Simulation summary

Within r2SCANh, Au substituting for Lu in LuVO4 (space group C2/c) (1 in 4) is found to have a calculated max. energy gap near E_F of 2.265 eV and a calculated ε(lowest unoccupied) − ε(highest occupied) of 2.265 eV. Measurements on undoped LuVO4 (I41/amd) find a band gap of 3.8 eV (single crystal).

Within HSE06 hybrid DFT, Li_{i}^0 in RbMgBO3 (space group P2_13, cubic) (supercell of 24 atoms) is found to have a calculated max. energy gap near E_F of 4.407 eV, a calculated ε(lowest unoccupied) − ε(highest occupied) of 0.994 eV, a total magnetic moment per cell of 1 Bohr magnetons and a maximum local spin moment of 0.092 Bohr magnetons.

Within DSH, a neutral S vacancy (site 4 of 4) in PbSn2ZnS4 (space group Cm) (32-atom cell) is found to have a calculated max. energy gap near E_F of 1.231 eV and a calculated ε(lowest unoccupied) − ε(highest occupied) of 1.231 eV.

Cd_{Pb} (next to 2 S, 1 Se and 3 Te) in Pb8S3SeTe4 (space group R-3m, rhombohedral) (site fraction 1/16) was studied in HSEsol, where its calculated max. energy gap near E_F equals 0.791 eV and its calculated ε(lowest unoccupied) − ε(highest occupied) equals 0.791 eV.

Br_{I} (next to 1 Bi, 4 I, 4 O and 4 Y) in a sheet of YBiO2I2 (site fraction 1/8) was studied in WC, where its calculated max. energy gap near E_F equals 1.794 eV and its calculated ε(lowest unoccupied) − ε(highest occupied) equals 1.794 eV.

Within HSE06 hybrid DFT, Te substituting for Se in zinc-blende ZnSe (space group F-43m) (1 in 16) is found to have a calculated max. energy gap near E_F of 2.342 eV and a calculated ε(lowest unoccupied) − ε(highest occupied) of 2.342 eV. When undoped ZnSe (F-43m) is measured, the band gap is 2.58 eV (298 K).

P_{O} (next to 3 Zr) in PbZrO3 (space group P2_1/c, monoclinic) (site fraction 1/24) was studied in r2SCAN+rVV10, where its calculated max. energy gap near E_F equals 1.520 eV and its calculated ε(lowest unoccupied) − ε(highest occupied) equals 0.780 eV.

Rh substituting for Ge in alpha-quartz GeO2 (space group P3121) (16.7% Rh) was studied in HSE12, where its calculated max. energy gap near E_F equals 3.176 eV, its calculated ε(lowest unoccupied) − ε(highest occupied) equals 3.176 eV, its total magnetic moment per cell equals 1 Bohr magnetons and its maximum local spin moment equals 0.661 Bohr magnetons. In the lab, undoped GeO2 (hexagonal, quartz type, P3121) shows a band gap of 6.6 eV.

Se_{Te} in a sheet of ZrTeHI (site fraction 1/9) was studied in GAM, where its calculated max. energy gap near E_F equals 1.519 eV and its calculated ε(lowest unoccupied) − ε(highest occupied) equals 1.519 eV.

A neutral P vacancy (next to 2 Ga and 2 In) in In3GaP4 (space group P-4m2) (32-atom cell) was studied in DFT-LDA, where its calculated max. energy gap near E_F equals 0.507 eV and its calculated ε(lowest unoccupied) − ε(highest occupied) equals 0.000 eV. In the lab, In0.75Ga0.25P (P63mc) shows a band gap of 1.6 eV (nanostructure, 10 K, photoluminescence assigned to band-to-band emission).

Mg_{Li} in LiSr3TaO6 (space group R-3c, rhombohedral) (site fraction 1/4) was studied in HSEsol, where its calculated max. energy gap near E_F equals 5.196 eV and its calculated ε(lowest unoccupied) − ε(highest occupied) equals 0.000 eV.

Within HSE06 hybrid DFT, Ge_{B} (site 2 of 3) in AlB5N6 (space group C2, monoclinic) (site fraction 1/20) (remark: doubtful: the cell isn't fully relaxed) is found to have a calculated max. energy gap near E_F of 4.175 eV and a calculated ε(lowest unoccupied) − ε(highest occupied) of 0.000 eV.

N_{S} (site 1 of 6) in Hg2Zn5S6Se (space group Cm, monoclinic) (N doping level: 16.7%) was studied in r2SCAN50 (remark: doubtful: the k-mesh, or the interpolation on it, may be too coarse), where its calculated max. energy gap near E_F equals 1.810 eV, its total magnetic moment per cell equals 0.333 Bohr magnetons and its maximum local spin moment equals 0.277 Bohr magnetons.

V_{H}^0 (site 1 of 4) in AgC2N2H4S (space group P-1, triclinic) (supercell of 60 atoms) was studied in HISS, where its calculated max. energy gap near E_F equals 2.445 eV, its calculated ε(lowest unoccupied) − ε(highest occupied) equals 2.426 eV, its total magnetic moment per cell equals 1 Bohr magnetons and its maximum local spin moment equals 0.295 Bohr magnetons.

H_{i}^0 in wurtzstannite Cu2MnGeS4 (supercell of 32 atoms) was studied in r2SCAN0, where its calculated max. energy gap near E_F equals 2.434 eV, its calculated ε(lowest unoccupied) − ε(highest occupied) equals 2.434 eV, its total magnetic moment per cell equals 19 Bohr magnetons and its maximum local spin moment equals 4.502 Bohr magnetons. In the lab, undoped Cu2MnGeS4 (Pmn21) shows a band gap of 1.9 eV.

Ag_{i}^0 in KAgZrF6 (space group P312, trigonal) (supercell of 27 atoms) was studied in DD-RSH-CAM, where its calculated max. energy gap near E_F equals 4.652 eV, its calculated ε(lowest unoccupied) − ε(highest occupied) equals 3.451 eV, its total magnetic moment per cell equals 1 Bohr magnetons and its maximum local spin moment equals 0.147 Bohr magnetons.

Within TASK, β′-MoO3 is found to have a calculated max. energy gap near E_F of 1.974 eV and a calculated ε(lowest unoccupied) − ε(highest occupied) of 1.974 eV. Measurements on MoO3 (Pnma) find a band gap of 2.9 eV.

Within vdW-DF3-opt2, KNa2Ag3P2 (space group R-3m) is found to have a calculated max. energy gap near E_F of 0.568 eV and a calculated ε(lowest unoccupied) − ε(highest occupied) of 0.568 eV.

GaPSe4 (space group P-42c) was studied in HSE06+D3(BJ), where its calculated max. energy gap near E_F equals 2.207 eV and its calculated ε(lowest unoccupied) − ε(highest occupied) equals 2.207 eV.

Within HSE06 hybrid DFT, Cd_{Cu} in chalcopyrite CuBSe2 (site fraction 1/10) is found to have a calculated max. energy gap near E_F of 2.333 eV and a calculated ε(lowest unoccupied) − ε(highest occupied) of 0.000 eV.

A neutral O vacancy (site 1 of 2) in MgV2HfO6 (space group R3) (40-atom cell) was studied in HSE06 hybrid DFT (remark: doubtful), where its calculated max. energy gap near E_F equals 1.017 eV.

Within LAK, an atomically thin sheet of RhPoBr is found to have a calculated max. energy gap near E_F of 1.543 eV and a calculated ε(lowest unoccupied) − ε(highest occupied) of 1.543 eV.

Within r2SCAN meta-GGA, Pb_{Sc} in zircon-type ScVO4 (Pb doping level: 25%) (remark: doubtful: the moment doesn't fit the electron count, so bands are partly filled on this k-mesh) is found to have a calculated max. energy gap near E_F of 1.239 eV and a calculated ε(lowest unoccupied) − ε(highest occupied) of 0.000 eV. Experimentally, undoped ScVO4 (I41/amd) has an optical gap of 3.49 eV (77 K, lowest band of the luminescence excitation spectrum).

A neutral Au-on-Te antisite (next to 1 Au) in BaLaAuTe3 (space group P21/m) (24-atom cell) was studied in PBEsol+D3, where its calculated max. energy gap near E_F equals 0.319 eV and its calculated ε(lowest unoccupied) − ε(highest occupied) equals 0.000 eV.

MgO was studied in GAM, where its calculated max. energy gap near E_F equals 4.411 eV and its calculated ε(lowest unoccupied) − ε(highest occupied) equals 4.411 eV. When MgO (Fm-3m) is measured, the band gap is 7.8 eV (direct).

Within r2SCAN meta-GGA, As substituting for Se in Mg2CuGaSe4 (space group I-42m) (1 in 20) is found to have a calculated max. energy gap near E_F of 1.219 eV and a calculated ε(lowest unoccupied) − ε(highest occupied) of 0.102 eV.

Ti3GeO8 (space group P2) was studied in r2SCAN+D3(BJ)-ATM, where its calculated max. energy gap near E_F equals 2.600 eV and its calculated ε(lowest unoccupied) − ε(highest occupied) equals 2.600 eV.

Within M11, Cd2InSbO6 (space group R3, rhombohedral) is found to have a calculated max. energy gap near E_F of 8.336 eV and a calculated ε(lowest unoccupied) − ε(highest occupied) of 8.336 eV.

Within HSE06 hybrid DFT, Al_{In} in In2SbBi (space group P-4m2, tetragonal) (site fraction 1/16) is found to have a calculated max. energy gap near E_F of 0.298 eV and a calculated ε(lowest unoccupied) − ε(highest occupied) of 0.298 eV.

Within HISS, P_{O} (next to 1 Cu and 2 W) in CuGaW2O8 (space group C2/c, monoclinic) (site fraction 1/32) is found to have a calculated max. energy gap near E_F of 1.687 eV, a calculated ε(lowest unoccupied) − ε(highest occupied) of 1.687 eV, a total magnetic moment per cell of 1 Bohr magnetons and a maximum local spin moment of 0.430 Bohr magnetons.

Within HSE06 hybrid DFT, In_{Ga} in Ga2Al2AsSb3 (space group P-4m2, tetragonal) (site fraction 1/8) is found to have a calculated max. energy gap near E_F of 1.081 eV and a calculated ε(lowest unoccupied) − ε(highest occupied) of 1.081 eV.

Rh_{Lu} in C-type Lu2Si2O7 (site fraction 1/6) was studied in r2SCAN+rVV10, where its calculated max. energy gap near E_F equals 2.453 eV and its calculated ε(lowest unoccupied) − ε(highest occupied) equals 2.453 eV. Measurements on undoped Lu2Si2O7 (C2/m) find an optical gap of 7.15 eV (10 K, exciton peak in synchrotron VUV luminescence excitation).